Simulation summary

IrAg7 intermetallic (space group Fm-3m, #225), lattice parameters set to IrPd7 values by mBEEF => electronic DOS in a window of about ±0.2 eV centered on the Fermi energy 0.376 states/eV per atom
Cu2Sb-type manganese aluminum germanide (space group P4/nmm, #129), ε = +1% along [100], all other strain components zero by TASK => electronic DOS in a window of about ±0.2 eV centered on the Fermi energy 0.414 states/eV per atom, spin polarisation of the electronic states near the Fermi level -31.02 %, largest local magnetic moment (spin contribution) 3.183 μB; vs observed: unstrained MnAlGe (P4/nmm): ordered moment = 1.4 μB (powder, for Mn, neutron diffraction)
Ti3Co4 intermetallic (space group I4/mmm, #139) by BEEF-vdW => electronic DOS in a window of about ±0.2 eV centered on the Fermi energy 1.058 states/eV per atom, spin polarisation of the electronic states near the Fermi level -41.67 %, largest local magnetic moment (spin contribution) 1.382 μB
Hf3Pt intermetallic (space group Pm-3n, #223) by r2SCAN => electronic DOS in a window of about ±0.2 eV centered on the Fermi energy 1.060 states/eV per atom